Calculated properties

RuCo2NiSi8 (space group P2/m), -3.6% biaxial strain in the (100) plane by GGA-PBE => a 6.979 Å, b 3.694 Å, c 6.473 Å, ρ 5.261 g/cm3, avg. NN distance rNN 2.313 Å, shortest Co–neighbor distance in the first coordination shell 2.277 Å
ordered Mg0.5Zn0.5O (space group No. 31) by HSE => computed band-gap energy 3.46 eV [measured: Mg0.5Zn0.5O (alloy, P63mc): band gap 4.5 eV (film)]
L12 NiAu3 (space group No. 221), under an applied pressure of 6 GPa by GGA-PBE => Fermi velocity averaged over the Fermi surface 4.751 10⁵ m/s
tungsten disulfide (WS2) (space group No. 194), -0.75% strain applied along the [1-100] axis by GGA-PBE => computed smallest direct gap 1.930 eV [measured: WS2 (P63/mmc): smallest direct gap 1.97 eV (roughly, as the A exciton's energy, at an unstated temperature, by spectroscopic ellipsometry, on exfoliated multilayer flakes)]
K2TaSbO6 (space group P4/mmm) by GGA-PBE (remark: without LO-TO splitting) => highest phonon wavenumber at q = 0 (without LO–TO splitting) 769 cm-1
Cd3Hg2Zn2Te7 (space group R3m) by CHGNet 0.3.0 (machine-learned potential) => cell volume per atom 34.5 Å³/atom
MnHfB (space group No. 189) by MACE-MPA-0 (machine-learned potential) (remark: without LO-TO splitting) => highest phonon wavenumber at q = 0 (without LO–TO splitting) 525 cm-1
ordered Ga0.75Al0.25As (space group No. 115), +1% isotropic strain within the (001) plane by GFN1-xTB (tight binding) (remark: without LO-TO splitting) => highest phonon wavenumber at q = 0 (without LO–TO splitting) 329 cm-1
CuNi (space group No. 166) by GGA-PBE => net magnetization 0.23 μ_B/atom
gallium arsenide (GaAs) by HSE => computed band-gap energy 1.13 eV [measured: band gap 1.43 eV (sphalerite, at Γ)]
Zn7S4Se3 (space group No. 160), R3m-type order, 43% pairs of dissimilar atoms by r²SCAN => ΔEf -0.91 eV atom⁻¹
BiSbSe3, isolated sheet by PBE+D3(BJ) => lowest zone-center optical phonon frequency (negative if imaginary) 46.29 cm-1
Na2Li3F5 (space group I4/mmm) by GGA-PBEsol => a 3.104 Å, c 21.02 Å, ρ 2.652 g/cm3, avg. NN distance rNN 1.999 Å, shortest Na–neighbor distance in the first coordination shell 2.196 Å, longest Na bond length in the first coordination shell 2.393 Å
hawleyite (cadmium sulfide) by r2SCAN+D3(BJ) => cell volume per atom 25.1 Å³/atom [measured: volume 24.81 Å³/atom (diffraction)]
Rb4TiPtBr12 (space group P-3m1) by GGA-PBEsol => ΔEf -1.38 eV atom⁻¹
ordered Sc0.5Al0.5N (space group No. 166) by PET-MAD-S 1.6 (machine-learned potential) => cell volume per atom 9.7 Å³/atom
AlFe2Nb (space group No. 225), lattice fixed to that of VFe2Al by r²SCAN => largest local spin magnetic moment μ_spin 0.000 μ_B
YSc2InN4 (space group Cccm) by PW91 => directional harmonic mean hole mass ⟨1/mh*⟩⁻¹ 0.363 m0
tin monoxide (SnO) (space group No. 64), Cmc2₁ starting structure by HSE03 => computed band-gap energy 1.87 eV [measured: SnO (P4/nmm): band gap 0.7 eV]
ordered Hg0.5Zn0.5S (space group No. 156), ε_biax = -3.6% in the (0001) plane, all other strains zero by GGA-PBEsol (remark: without LO-TO splitting) => highest phonon wavenumber at q = 0 (without LO–TO splitting) 361 cm-1
LiKH2Te2 (space group No. 6), +1.6% strain along [001], no Poisson relaxation by HSE06@PBE => computed band-gap energy 3.13 eV
platinum (Pt) by WC+SOC => density of states within about 0.2 eV of the Fermi energy 1.665 states/eV per atom, Fermi velocity averaged over the Fermi surface 3.829 10⁵ m/s
Ga2Co3Mn3 (space group No. 166) by SevenNet-l3i5 (machine-learned potential) => cell volume per atom 12.1 Å³/atom
Cu2AuAsSe4 (space group No. 111) by PET-MAD-S 1.6 (machine-learned potential) => Hill shear modulus 15.06 GPa, VRH Young's modulus 41.95 GPa, C11 81.88 GPa, C12 60.40 GPa, C13 56.86 GPa, C33 76.88 GPa